Calculated properties

PtSTe (F-43m) was studied in CHGNet 0.3.0 (machine-learned potential), where its shear modulus (Hill average) equals 10.33 GPa, its Young's modulus (Hill average) equals 27.96 GPa, its elastic constant C11 equals 46.33 GPa, its elastic constant C12 equals 24.54 GPa, its elastic constant C44 equals 9.96 GPa and its Poisson's ratio (Hill average) equals 0.353.

Within EAM (force field), Pd2AuAg (C2/m) is found to have a shear modulus (Hill average) of 38.94 GPa, a Young's modulus (Hill average) of 108.2 GPa, a Poisson's ratio (Hill average) of 0.390, a longitudinal speed of sound in a polycrystal of 3.970 km/s, a transverse speed of sound in a polycrystal of 1.688 km/s and an elastic Debye temperature of 226.8 K.

Within EAM (force field), ZrMoPd6 (Pmm2) is found to have a shear modulus (Hill average) of 27.58 GPa and a Young's modulus (Hill average) of 78.22 GPa.

Al₂Sc₃N₅ (I4/mmm) was studied in PBE, where its shear modulus (Hill average) equals 157.8 GPa, its Young's modulus (Hill average) equals 377.1 GPa, its elastic constant C11 equals 420.8 GPa, its elastic constant C12 equals 50.30 GPa, its elastic constant C13 equals 129.1 GPa and its elastic constant C33 equals 398.9 GPa.

Within PET-MAD-S 1.6+D3(BJ) (machine-learned potential), Hf3ZrSe5Te3 (Pm) is found to have a shear modulus (Hill average) of 20.66 GPa, a Young's modulus (Hill average) of 50.42 GPa and a Poisson's ratio (Hill average) of 0.220.

Within PBE, wurtzite indium phosphide (P6₃mc) is found to have a shear modulus (Hill average) of 30.92 GPa, a Young's modulus (Hill average) of 78.98 GPa, an elastic constant C11 of 103.8 GPa, an elastic constant C12 of 41.86 GPa and an elastic constant C13 of 30.43 GPa. As measured, InP (F-43m) has a shear modulus of 34.3 GPa (isotropic average of measured elastic constants) and a Young's modulus of 86 GPa.

Within PET-OMAD-S (machine-learned potential), Mg₅Ge₃H (I4/mcm) is found to have a shear modulus (Hill average) of 28.91 GPa, a Young's modulus (Hill average) of 74.21 GPa, an elastic constant C11 of 100.3 GPa, an elastic constant C12 of 39.75 GPa, an elastic constant C13 of 37.43 GPa and an elastic constant C33 of 85.65 GPa.

NiCo₂RuSi₈ (Pmmm) was studied in PET-OMat-S (machine-learned potential), where its shear modulus (Hill average) equals 45.40 GPa and its Young's modulus (Hill average) equals 124.1 GPa.

Within PET-OMat-S (machine-learned potential), Ga₃InP₄ (P3m1) is found to have a shear modulus (Hill average) of 41.53 GPa, a Young's modulus (Hill average) of 103.8 GPa, an elastic constant C11 of 125.7 GPa, an elastic constant C12 of 44.98 GPa, an elastic constant C13 of 31.22 GPa and an elastic constant C33 of 157.1 GPa.

AlGaInSb₃ (P3m1) was studied in PBEsol (remark: doubtful), where its shear modulus (Hill average) equals 17.45 GPa, its Young's modulus (Hill average) equals 46.76 GPa, its elastic constant C11 equals 70.86 GPa, its elastic constant C12 equals 48.48 GPa, its elastic constant C13 equals 26.63 GPa and its elastic constant C33 equals 92.71 GPa.

Within PET-OMAD-S (machine-learned potential), Al₆TaW (C2/m) is found to have a shear modulus (Hill average) of 73.79 GPa and a Young's modulus (Hill average) of 187.6 GPa.

Within PET-MAD-S 1.6 (machine-learned potential), Pb3Sn (P-4m2) is found to have a shear modulus (Hill average) of 12.45 GPa, a Young's modulus (Hill average) of 33.29 GPa, an elastic constant C11 of 55.04 GPa, an elastic constant C12 of 19.53 GPa, an elastic constant C13 of 28.48 GPa and an elastic constant C33 of 43.71 GPa.

Within MACE-MPA-0 (machine-learned potential), Sn₃GeO₈ (P2/m) is found to have a shear modulus (Hill average) of 92.38 GPa, a Young's modulus (Hill average) of 237.2 GPa, a Poisson's ratio (Hill average) of 0.284, a longitudinal speed of sound in a polycrystal of 6.854 km/s, a transverse speed of sound in a polycrystal of 3.767 km/s and an elastic Debye temperature of 548.6 K.

delafossite AgInO2 (R-3m) was studied in r2SCAN, where its shear modulus (Hill average) equals 31.76 GPa, its Young's modulus (Hill average) equals 87.94 GPa, its elastic constant C11 equals 180.7 GPa, its elastic constant C12 equals 75.43 GPa and its elastic constant C13 equals 86.96 GPa.

Within r²SCAN+rVV10, NbLaBa₂O₆ (C2/m) is found to have a shear modulus (Hill average) of 42.68 GPa, a Young's modulus (Hill average) of 115.7 GPa, a Poisson's ratio (Hill average) of 0.355, a longitudinal speed of sound in a polycrystal of 5.516 km/s and a transverse speed of sound in a polycrystal of 2.615 km/s.

Within SevenNet-l3i5 (machine-learned potential), Nb₂SrBaO₆ (P4/mmm) is found to have a shear modulus (Hill average) of 72.64 GPa, a Young's modulus (Hill average) of 190.5 GPa, an elastic constant C11 of 318.3 GPa, an elastic constant C12 of 94.86 GPa, an elastic constant C13 of 92.57 GPa and an elastic constant C33 of 316.3 GPa.

Within PBEsol, Lu4Sb3P (Pm-3m) (remark: doubtful) is found to have a shear modulus (Hill average) of 48.75 GPa, a Young's modulus (Hill average) of 119.9 GPa, an elastic constant C11 of 187.7 GPa, an elastic constant C12 of 17.13 GPa, an elastic constant C44 of 32.92 GPa and a Poisson's ratio (Hill average) of 0.230.

Within EAM (force field), Au (gold) (Cmcm) (remark: doubtful) is found to have a shear modulus (Hill average) of 29.52 GPa, a Young's modulus (Hill average) of 83.68 GPa, an energy relative to the fcc structure of 9.53 meV/atom, a Poisson's ratio (Hill average) of 0.417, a longitudinal speed of sound in a polycrystal of 3.272 km/s and a transverse speed of sound in a polycrystal of 1.232 km/s. Experimentally, Au (Fm-3m) has a shear modulus of 27 GPa (polycrystal, pure, annealed), a longitudinal speed of sound of 3.24 km/s (approximate) and a transverse speed of sound of 1200 m/s (293 K, hard-drawn). Experimentally, Au (fcc, Fm-3m) has a Young's modulus of 78 GPa and a Poisson's ratio of 0.42 (as drawn).

Within PET-OMat-S (machine-learned potential), C15 Bi₂K is found to have a shear modulus (Hill average) of 11.82 GPa, a Young's modulus (Hill average) of 31.36 GPa, an elastic constant C11 of 42.27 GPa, an elastic constant C12 of 24.15 GPa, an elastic constant C44 of 14.12 GPa and a Poisson's ratio (Hill average) of 0.327.

wurtzite indium arsenide was studied in GFN1-xTB (tight binding), where its shear modulus (Hill average) equals 14.08 GPa, its Young's modulus (Hill average) equals 38.80 GPa, its elastic constant C11 equals 72.19 GPa, its elastic constant C12 equals 45.87 GPa, its elastic constant C13 equals 37.85 GPa and its elastic constant C33 equals 90.82 GPa. When InAs (F-43m) is measured, the shear modulus is 29.5 GPa (isotropic average of measured elastic constants) and the Young's modulus is 74 GPa.

Within SevenNet-l3i5 (machine-learned potential), Pb2CrReO6 (Fm-3m) is found to have a shear modulus (Hill average) of 45.89 GPa, a Young's modulus (Hill average) of 123.5 GPa, an elastic constant C11 of 177.2 GPa, an elastic constant C12 of 111.8 GPa, an elastic constant C44 of 57.63 GPa and a Poisson's ratio (Hill average) of 0.346.

Within PET-OMAD-S (machine-learned potential), Zr₂HfN₃ (C2/m) (C2/m ordered phase, 44% dissimilar pairs) is found to have a shear modulus (Hill average) of 139.9 GPa, a Young's modulus (Hill average) of 353.7 GPa, a Poisson's ratio (Hill average) of 0.265, a longitudinal speed of sound in a polycrystal of 6.753 km/s, a transverse speed of sound in a polycrystal of 3.821 km/s and an elastic Debye temperature of 558.2 K.

SnHfS₄ (C2/c) was studied in PET-OMAD-S (machine-learned potential), where its shear modulus (Hill average) equals 19.04 GPa, its Young's modulus (Hill average) equals 48.86 GPa, its highest zone-centre vibration of the computed cell equals 374.1 cm⁻¹, its energy relative to the I-4m2 order equals -30.08 meV/atom, its Poisson's ratio (Hill average) equals 0.283 and its longitudinal speed of sound in a polycrystal equals 3.558 km/s.

Within PET-MAD-S 1.6 (machine-learned potential), PbSi3C4 (Pmm2) is found to have a shear modulus (Hill average) of 135.5 GPa, a Young's modulus (Hill average) of 328.6 GPa, a Poisson's ratio (Hill average) of 0.212, a longitudinal speed of sound in a polycrystal of 7.968 km/s, a transverse speed of sound in a polycrystal of 4.816 km/s and an elastic Debye temperature of 691.2 K.